PET-OMat-S (machine-learned potential) run on NbCu2Zn3 (No. 123) finished: G_Hill = 47.67 GPa, VRH-averaged elastic modulus E = 126.5 GPa, elastic stiffness coefficient c11 = 167.6 GPa, elastic stiffness coefficient c12 = 92.72 GPa, elastic stiffness coefficient c13 = 111.2 GPa, elastic stiffness coefficient c33 = 131.8 GPa
PET-OMat-S (machine-learned potential) run on Cu2AgZn (P4/mmm) finished: G_Hill = 26.80 GPa, VRH-averaged elastic modulus E = 74.44 GPa, elastic stiffness coefficient c11 = 143.1 GPa, elastic stiffness coefficient c12 = 86.65 GPa, elastic stiffness coefficient c13 = 108.4 GPa, elastic stiffness coefficient c33 = 113.1 GPa
SevenNet-0 (machine-learned potential) run on MgBeZn2Te4 (No. 156) finished: G_Hill = 16.37 GPa, VRH-averaged elastic modulus E = 43.84 GPa, elastic stiffness coefficient c11 = 68.04 GPa, elastic stiffness coefficient c12 = 36.63 GPa, elastic stiffness coefficient c13 = 29.61 GPa, elastic stiffness coefficient c33 = 80.97 GPa
PET-OMat-S (machine-learned potential) run on Ca2Sb2O7 (calcium pyroantimonate) (No. 12) finished: G_Hill = 28.22 GPa, VRH-averaged elastic modulus E = 75.79 GPa, VRH Poisson's ratio = 0.343, polycrystalline P-wave velocity = 5.479 km/s, transverse elastic wave velocity in the polycrystal = 2.679 km/s, θD from the mean sound velocity = 350.3 K
DFT (PBEsol) run on TlSnGaF6 (No. 143) finished: G_Hill = 9.59 GPa, VRH-averaged elastic modulus E = 24.20 GPa, elastic stiffness coefficient c11 = 46.06 GPa, elastic stiffness coefficient c12 = 28.11 GPa, elastic stiffness coefficient c13 = 6.84 GPa
PET-OMat-S (machine-learned potential) run on V9TiRe2 (No. 65) finished: G_Hill = 35.33 GPa, VRH-averaged elastic modulus E = 99.91 GPa, max. Γ phonon freq. (computed cell) = 288.9 cm-1, excess enthalpy over a mechanical mixture of P4/mmm V3Re and P4/mmm V3Ti = -5.233 meV atom⁻¹, VRH Poisson's ratio = 0.414, polycrystalline P-wave velocity = 5.226 km/s
PET-OMAD-S (machine-learned potential) run on Ti4GeC2Sb (No. 187) finished: G_Hill = 91.43 GPa, VRH-averaged elastic modulus E = 227.5 GPa, elastic stiffness coefficient c11 = 251.2 GPa, elastic stiffness coefficient c12 = 94.15 GPa, elastic stiffness coefficient c13 = 93.17 GPa, elastic stiffness coefficient c33 = 272.2 GPa
PET-MAD-S 1.6 (machine-learned potential) run on BaNiBr6 (R-3m) finished: G_Hill = 10.07 GPa, VRH-averaged elastic modulus E = 26.27 GPa, elastic stiffness coefficient c11 = 26.30 GPa, elastic stiffness coefficient c12 = 16.33 GPa, elastic stiffness coefficient c13 = 17.47 GPa, elastic stiffness coefficient c33 = 59.40 GPa
MACE-MPA-0 (machine-learned potential) run on SrCuSb (No. 187) finished: G_Hill = 29.74 GPa, VRH-averaged elastic modulus E = 71.97 GPa, elastic stiffness coefficient c11 = 106.3 GPa, elastic stiffness coefficient c12 = 35.96 GPa, elastic stiffness coefficient c13 = 13.92 GPa, elastic stiffness coefficient c33 = 57.11 GPa; vs observed: SrCuSb (P63/mmc): shear modulus = 35 GPa (polycrystal, 99% dense, 295 K, sing-around ultrasonics), Young's modulus = 85 GPa (polycrystal, 99% dense, 295 K, sing-around ultrasonics)
DFT (PBEsol) run on Cs2KRbAu2P2 (No. 6) finished: G_Hill = 7.02 GPa, VRH-averaged elastic modulus E = 18.91 GPa, max. Γ phonon freq. (computed cell) = 307.6 cm-1, excess enthalpy over a mechanical mixture of Pm Cs3RbAu2P2 and Pm K3RbAu2P2 = 8.750 meV atom⁻¹, VRH Poisson's ratio = 0.347, polycrystalline P-wave velocity = 2.312 km/s
PET-OMAD-S (machine-learned potential) run on ScPtSn (F-43m) finished: G_Hill = 19.99 GPa, VRH-averaged elastic modulus E = 56.59 GPa, elastic stiffness coefficient c11 = 146.6 GPa, elastic stiffness coefficient c12 = 93.80 GPa, elastic stiffness coefficient c44 = 16.58 GPa, VRH Poisson's ratio = 0.415
SevenNet-0 (machine-learned potential) run on Ba3GeSn2O9 (No. 164) finished: G_Hill = 86.25 GPa, VRH-averaged elastic modulus E = 213.4 GPa, elastic stiffness coefficient c11 = 256.6 GPa, elastic stiffness coefficient c12 = 79.62 GPa, elastic stiffness coefficient c13 = 70.17 GPa, elastic stiffness coefficient c33 = 264.2 GPa
PET-OMat-S (machine-learned potential) run on SrZrRh2 (No. 123) finished: G_Hill = 37.32 GPa, VRH-averaged elastic modulus E = 98.80 GPa, elastic stiffness coefficient c11 = 165.8 GPa, elastic stiffness coefficient c12 = 65.05 GPa, elastic stiffness coefficient c13 = 55.69 GPa, elastic stiffness coefficient c33 = 157.5 GPa
SevenNet-l3i5 (machine-learned potential) run on BaCoNiP2 (No. 119) finished: G_Hill = 31.76 GPa, VRH-averaged elastic modulus E = 83.27 GPa, elastic stiffness coefficient c11 = 145.3 GPa, elastic stiffness coefficient c12 = 29.39 GPa, elastic stiffness coefficient c13 = 56.77 GPa, elastic stiffness coefficient c33 = 90.47 GPa
PET-OMat-S (machine-learned potential) run on Hg2PdCu3 (No. 164) finished: G_Hill = 14.58 GPa, VRH-averaged elastic modulus E = 41.92 GPa, max. Γ phonon freq. (computed cell) = 164.9 cm-1, excess enthalpy over a mechanical mixture of Pm-3m PdCu and Pm-3m HgCu = -20.59 meV atom⁻¹, VRH Poisson's ratio = 0.438, polycrystalline P-wave velocity = 3.252 km/s
PET-OMat-S (machine-learned potential) run on Rb2Mg3SiAs4 (No. 21) finished: G_Hill = 14.13 GPa, VRH-averaged elastic modulus E = 34.96 GPa, VRH Poisson's ratio = 0.237, polycrystalline P-wave velocity = 3.471 km/s, transverse elastic wave velocity in the polycrystal = 2.039 km/s, θD from the mean sound velocity = 221.8 K
DFT (PBEsol) run on RbCdIrBrCl5 (No. 1) finished: G_Hill = 6.45 GPa, VRH-averaged elastic modulus E = 17.22 GPa, max. Γ phonon freq. (computed cell) = 325.5 cm-1, excess enthalpy over a mechanical mixture of P312 RbCdIrCl6 and P312 RbCdIrBr6 = -0.458 meV atom⁻¹, VRH Poisson's ratio = 0.335, polycrystalline P-wave velocity = 2.551 km/s
PET-OMat-S (machine-learned potential) run on TiTaW2 (No. 216) finished: G_Hill = 36.97 GPa, VRH-averaged elastic modulus E = 104.8 GPa, elastic stiffness coefficient c11 = 267.6 GPa, elastic stiffness coefficient c12 = 181.6 GPa, elastic stiffness coefficient c44 = 33.42 GPa, VRH Poisson's ratio = 0.417
SevenNet-0 (machine-learned potential) run on LiTl2AlCl6 (Fm-3m) finished: G_Hill = 10.77 GPa, VRH-averaged elastic modulus E = 28.35 GPa, elastic stiffness coefficient c11 = 38.92 GPa, elastic stiffness coefficient c12 = 19.15 GPa, elastic stiffness coefficient c44 = 11.40 GPa, VRH Poisson's ratio = 0.316
PET-OMAD-S (machine-learned potential) run on ullmannite-type IrSbS finished: G_Hill = 86.92 GPa, VRH-averaged elastic modulus E = 218.3 GPa, elastic stiffness coefficient c11 = 290.6 GPa, elastic stiffness coefficient c12 = 78.01 GPa, elastic stiffness coefficient c44 = 75.95 GPa, VRH Poisson's ratio = 0.256
MACE-MPA-0+D3(BJ) (machine-learned potential) run on NaLa2TaO6 (No. 146) finished: G_Hill = 45.28 GPa, VRH-averaged elastic modulus E = 111.9 GPa, elastic stiffness coefficient c11 = 175.6 GPa, elastic stiffness coefficient c12 = 78.34 GPa, elastic stiffness coefficient c13 = 29.73 GPa, elastic stiffness coefficient c33 = 79.23 GPa
PET-OMat-S (machine-learned potential) run on CaZrPt2Sn (No. 119) finished: G_Hill = 22.09 GPa, VRH-averaged elastic modulus E = 61.77 GPa, elastic stiffness coefficient c11 = 112.8 GPa, elastic stiffness coefficient c12 = 88.35 GPa, elastic stiffness coefficient c13 = 89.67 GPa, elastic stiffness coefficient c33 = 167.4 GPa
MACE-MPA-0 (machine-learned potential) run on NaGaVO4 (I-4) finished: G_Hill = 18.17 GPa, VRH-averaged elastic modulus E = 47.84 GPa, elastic stiffness coefficient c11 = 66.50 GPa, elastic stiffness coefficient c12 = 29.24 GPa, elastic stiffness coefficient c13 = 36.23 GPa, elastic stiffness coefficient c33 = 54.69 GPa
PET-OMat-S (machine-learned potential) run on CdHg2ZnTe4 (No. 115) finished: G_Hill = 15.57 GPa, VRH-averaged elastic modulus E = 40.66 GPa, elastic stiffness coefficient c11 = 60.10 GPa, elastic stiffness coefficient c12 = 15.54 GPa, elastic stiffness coefficient c13 = 28.92 GPa, elastic stiffness coefficient c33 = 46.73 GPa